* Cs3RbLi2In2Cl12 (R3m, no. 160): SevenNet-0 (machine-learned potential) polycrystalline shear wave velocity 1.264 km s⁻¹, Debye temperature derived from elastic moduli 137.1 K
* Sn3Se4S2, two-dimensional (2D) nanosheet: DFT (PBEsol) calculated E_gap 0.98 eV
* TaWTe4 (P-6m2, no. 187), substitutional Sb impurity at the Te site (next to 3 W), substitution level 1/16: DFT (LDA) (remark: doubtful: the average over energy may be far from the value at the Fermi level itself, and can even change the other way) DOS within ~0.4 eV of EF 0.521 states/eV per atom
* AlTaN2O (Cc, no. 9), neutral native O interstitial, 40-site supercell: hybrid DFT (HSE06) calculated largest spacing between adjacent energy levels near the Fermi level 4.103 eV, calculated energy of the lowest unoccupied state relative to the highest occupied state 4.103 eV
* AuCuSn2 (R3, no. 146), neutral Cu vacancy (site 1 of 3), 24-site supercell: revPBE DOS within ~0.4 eV of EF 0.375 states/eV per atom
* Sc2InAl3N6 (Amm2), neutral N vacancy (site 2 of 6), 24-atom cell, from the pure elements: revPBE (remark: doubtful: it includes the strain energy of another functional's geometry) E_f 1.99 eV
* LiBGeO4 (I-4): hybrid DFT (HSE06) calculated E_gap 6.67 eV
* AgCuCl2 (P3m1): hybrid DFT (HSE06) calculated minimum direct band gap 2.046 eV
* InGa3Sb4 (P-43m): PET-MAD-S 1.6+D3(BJ) (machine-learned potential) bulk modulus B 48 GPa
* PdSe2 (Pa-3), (001) surface, 9.5 Å film: DFT (LDA) (remark: doubtful: it includes the strain energy of another functional's geometry) surface energy γ 0.49 J/m^2
* Hf3ZrO8 (Amm2), neutral Hf vacancy (site 1 of 2), 24-atom cell: DFT (LDA) (remark: doubtful: the moment doesn't fit the electron count, so bands are partly filled on this k-mesh) M_tot per cell 2.171 μB, highest spin magnetic moment among all atomic sites 0.519 μB
* La4BiSb3 (Pm-3m), neutral Bi-on-Sb antisite, 32-atom cell: PBEsol+D3 calculated energy of the lowest unoccupied state relative to the highest occupied state 0.000 eV
* ZnTe (F-43m), (110) surface, 13.1 Å film: MACE-MPA-0+D3(BJ) (machine-learned potential) surface energy γ 0.41 J/m^2 [lab value: surface energy 0.56 J/m² ((110) face, fracture energy, fracture experiments)]
* rutile vanadium dioxide (P42/mnm, no. 136), (100) surface plane, 4.5 Å thick film: RPBE (remark: doubtful: it includes the strain energy of another functional's geometry) surface energy γ 0.42 J/m^2
* 4H-zinc sulfide (P63mc, no. 186), substitutional Al impurity at the Zn site (site 2 of 2), x_Al = 25%: PBEsol+D3 calculated largest spacing between adjacent energy levels near the Fermi level 1.672 eV, calculated energy of the lowest unoccupied state relative to the highest occupied state 0.000 eV [lab value: undoped ZnS (4H, P63mc): band gap 3.85 eV]
* SrSnP, film, in (100) orientation,, thickness ≈ 9 Å, indices referred to the ordered cell, Cd substituted for the outermost Sn: PBE+D3(BJ) DOS within ~0.2 eV of EF 0.442 states/eV per atom
* LaYO3 (C2/m), (010) surface, 3.8 Å film: DFT (PBE) (remark: doubtful: it includes the strain energy of another functional's geometry) surface energy γ 0.88 J/m^2
* PtNiSi2 (Pmn21), (100) surface, 5.2 Å film: DFT (PBEsol) mean nearest-neighbour distance 2.289 Å, geometric slab thickness excluding atomic radii 3.398 Å, shortest interatomic distance d_min 2.231 Å
* SnGe2SeTe2 (P3m1, no. 156), (11-20) surface plane, 8.4 Å thick film: rSCAN electron affinity (EA) 4.07 eV
* PbSn4Se5 (I4/mmm, no. 139), (100) surface plane, 6.3 Å thick film: DFT (PBE) WF 4.16 eV
* In2Ga3AlN6 (P3m1), neutral In vacancy (site 1 of 2), 36-atom cell, from the pure elements: r2SCAN+D4 E_f 5.99 eV
* BiSbSe2Te (R3m, no. 160), two-dimensional (2D) nanosheet, 3-layer-thick film: DFT (LDA) electron affinity (EA) 5.08 eV
* Fe2TeS3 (Pm): DFT (PBEsol) heat of formation -0.49 eV/atom
* In3PAs2 (Imm2, no. 44), (010) surface plane, 12.7 Å thick film: hybrid DFT (HSE06) calculated minimum direct band gap 1.591 eV [lab value: bulk In3PAs2 (alloy, F-43m): band gap 0.7 eV (0 K, transmission edge and photoluminescence)]